Calculated properties

We ran an estimate of Ce³⁺'s light (r²SCAN+U ΔSCF and a learned potential's force constants) on CaCN2 (R-3m) and found that its estimated Ce³⁺ Stokes shift is 0.16 eV and its estimated FWHM of each of the two Ce³⁺ emission bands at 300 K is 170 meV.

We ran r²SCAN on a (110) slab of Ni-Sn compound NiSn (C2/m) (no spin) and found that its specific surface energy is 1.1 J m⁻².

When the hafnium rhodium boride Hf7Rh2B11 (P-3m1) is calculated with r²SCAN, the mass per unit volume is 11.67 g/cc, the decomposition energy (negative if stable) is 90 meV atom⁻¹, the cohesive energy (E_coh) is 7.13 eV/atom and the density of states at the Fermi level is 0.24 per eV per atom.

When the zinc indium tin nitride ZnIn2SnN4 (Pmn21) is calculated with r²SCAN, the mass per unit volume is 6.72 g/cc, the decomposition energy (negative if stable) is 6 meV atom⁻¹ and the cohesive energy (E_coh) is 3.67 eV/atom.

We ran HSE06 on Na2CaAl2SiO4(PO4)2 (Ibca) and found that its calculated minimum direct band gap is 6.99 eV.

We ran r²SCAN on GeO2 (P2/m) and found that its net magnetization is 0.0 Bohr magnetons per atom.

When CsSbSe2 (C2/c) is calculated with r²SCAN, the E_form is -0.8 eV/atom.

When AgAl2Br8 (C2/m) is calculated with HSE06, the calculated bandgap is 1.2 eV.

We ran r²SCAN on the barium calcium osmium silicide BaCa3Os6Si6 (P4mm) and found that its E_form is -0.5 eV/atom.

We ran r²SCAN on MgB2O4 (R-3) and found that its volume is 8 Å3/atom.

When the Zr-Mn-Ni compound ZrMnNi4 (F-43m) is calculated with r²SCAN, the mean E_vac for a set of vacancies is 1.83 eV.

We ran r²SCAN+rVV10 on the thallium silver titanium telluride Tl2Ag2TiTe4 (P42/mcm) and found that its E_form is -0.4 eV/atom.

We ran r²SCAN on the strontium zinc oxide SrZnO2 (Pnma) and found that its B0 is 104 GPa.

When the barium titanium tantalum oxide Ba3Ti2Ta2O12 (Pn-3m) is calculated with HSE06, the volume is 13 Å3/atom.

We ran r²SCAN+U on the copper titanium vanadium oxide CuTi16V7O40 (P-1) and found that its mass per unit volume is 4.43 g/cc and its decomposition energy (negative if stable) is 38 meV atom⁻¹.

When CeTeCl (Pnma) is calculated with r²SCAN+rVV10, the elongation of the equilibrium crystal shape is 1.03, the flatness of the minimum-surface-energy crystal shape is 1.11, the relative area of the most exposed facet family in the Wulff construction is 20 %, the mean surface energy of the equilibrium morphology is 0.64 J m⁻², the energy of formation of a 5 nm nanocrystal is -2.089 eV/atom and the Wulff crystal sphericity is 0.96.

When TiGe2O6 (P42/mnm) is calculated with r²SCAN, the B0 is 245 GPa.

When NbV7S14 (P-3) is calculated with HSE06, the calculated bandgap is 0.0 eV.

When honeycomb Li2IrO3 is calculated with r²SCAN, the modulus of rigidity (G) is 67 GPa and the Young's modulus of elasticity is 173 GPa.

When a (11-1) slab of copper magnesium indium selenide CuMg2InSe4 (Cm) is calculated with r²SCAN+rVV10, the specific surface energy is 0.5 J m⁻².

When KTl2In3Te2Se4 (100) (I4/mcm) is calculated with r²SCAN+rVV10, the specific surface energy is 0.3 J m⁻².

When arsenopyrite-type RuSbS (100) is calculated with r²SCAN, the specific surface energy is 1.3 J m⁻².

When the hafnium zirconium germanide HfZr4Ge3 (I4/mcm) is calculated with r²SCAN, the net magnetization is 0.0 Bohr magnetons per atom.

When NaGaSi2O6 (I41/a) is calculated with HSE06, the calculated bandgap is 6.0 eV.